Calculated properties

Sn2Sb2Te5 (P-3m1) was studied in G0W0@r²SCAN, where its theoretical band gap by G0W0 equals 0.49 eV.
Bi2MoO6 (Cmce) was studied in r2SCAN, where its net moment equals 0.00 μB/atom.
TiNb4Mo3 (Pmmm) was studied in revTPSS, where its net moment equals 0.00 μB/atom.
As2S3 (Pnma) (spin-restricted) was studied in r²SCAN+rVV10, where its energy of formation equals -0.13 eV/atom. In the lab, As2S3 (amorphous) shows a formation enthalpy of -66.9 kJ/mol (298.15 K).
Within r²SCAN+rVV10, UIrSn (P-62m) is found to have a bulk modulus of 146 GPa.
Ge incorporated on the Ta sublattice (Ge_Ta) in ferroelectric LiTaO3 was studied in the study of a defect (r²SCAN, against HSE06's band edges), where its defect's formation energy in mid-gap, under the growth that favours it equals 0.69 eV.
Within r²SCAN+rVV10, Sc2CuSi (P21/m) is found to have an elongation of the equilibrium shape of 1.08, a flatness of the equilibrium shape of 1.03, a share of the equilibrium shape on its main form of face of 28 %, a mean surface energy of the equilibrium shape of 1.502 J/m², a formation energy of a 5 nm particle of -0.362 eV per atom and a sphericity of the equilibrium shape of 0.91.
Within r2SCAN, the Zr2Co3Ga (20-23) surface (P63/mmc) is found to have a surface energy of 2.11 J/m2.
Within r2SCAN, RbLaW2O8 (C2/m) is found to have an energy of formation of -2.77 eV/atom.
An interstitial Mn atom (Mn_i) in ordered InAs0.75P0.25 (Pmm2) was studied in the study of a defect (r²SCAN+rVV10, against HSE06's band edges), where its interstitial's formation energy in mid-gap, from its element equals 0.23 eV.
Within r²SCANh, Cu8Ga7MoO16 (P1) is found to have a density of 5.96 g/cm³ and an energy above competing phases of 230 meV/atom.
the ordered GeSe0.5S0.5 (010) surface (Pmc21) was studied in the study of adsorption in HSE06 (starting from r²SCAN+rVV10's structures) (remark: at this coverage), where its adsorption energy of H by HSE06 equals 1.16 eV.
Within r2SCAN, Bi7NbSi8O28 (P1) is found to have a bulk modulus of 91 GPa.
Within r2SCAN, a neutral Ga vacancy in LaRhGa3 (Cmcm) (Ga-rich) is found to have a defect formation energy of 2.05 eV.
D03 Ta3W (Fm-3m) was studied in r²SCAN+rVV10, where its energy of formation equals -0.04 eV/atom.
the NaBa17Cr12S36 (20-1) surface (C2) was studied in r2SCAN, where its surface energy equals 0.64 J/m2.
Within r²SCAN+rVV10, rock-salt YSb is found to have a volume of 29.6 Å³/atom. In experiments on YSb (Fm-3m), the volume is 29.28 Å³/atom (diffraction).
In2TeSe2 (R-3m) was studied in r2SCAN, where its shear modulus equals 16 GPa and its Young's modulus equals 39 GPa.
Within r²SCAN+rVV10, the (211) surface of MgSn2B2O8 (P-1) is found to have a surface energy of 0.91 J/m2.
cubic Laves phase LaOs2 was studied in r²SCAN+rVV10, where its density equals 15.14 g/cm³, its energy above competing phases equals 65 meV/atom, its cohesive energy equals 7.15 eV/atom and its states at Fermi level equals 1.06 per eV per atom.
TaGe2 (P6222) (compare: mixture) was studied in RPBE, where its volume in RPBE equals 16.71 Å³ per atom and its formation energy in RPBE equals -0.181 eV per atom. In the lab, TaGe2 (P6222) shows a volume of 15.79 Å³/atom (diffraction).
CaMgTi2O6 (P42mc) was studied in r2SCAN, where its volume equals 10.6 Å³/atom.
MgCd2Te3 (Cc) was studied in HSE06, where its theoretical least direct gap equals 2.07 eV, its theoretical band gap with spin-orbit coupling equals 1.78 eV, its density equals 5.02 g/cm³ and its energy above competing phases equals 3 meV/atom.
Within r²SCAN+rVV10, ZrSn(BO3)2 (R-3) is found to have a density of 4.53 g/cm³, an energy above competing phases of 100 meV/atom and a cohesive energy of 6.57 eV/atom.
Within HSE06, CuCd2GaS4 (I-42m) is found to have a volume of 22.1 Å³/atom.
Within HSE06, GaAlN2 (Pna21) is found to have a theoretical band gap of 4.39 eV.
GaSn6Te8 (R-3) was studied in r²SCAN+rVV10, where its bulk modulus equals 26 GPa.
CuGeAsS (Pca21) was studied in r²SCAN+rVV10, where its net moment equals 0.00 μB/atom.
Sr23InZr4O32 (Cmmm) was studied in r²SCAN0 (remark: the magnetic order is undecided), where its net moment equals 0.02 μB/atom.
Y2Mo4O15 (P21/c) was studied in r²SCAN+U, where its shear modulus equals 29 GPa and its Young's modulus equals 71 GPa.
Within r2SCAN, the CaPdHg5 (112) surface (P4/mmm) is found to have an adsorption energy of whole H2S in r2SCAN of -0.51 eV.
Within r²SCAN+U, ScGa(PO4)2 (Pmc21) is found to have a density of 3.62 g/cm³ and an energy above competing phases of 67 meV/atom.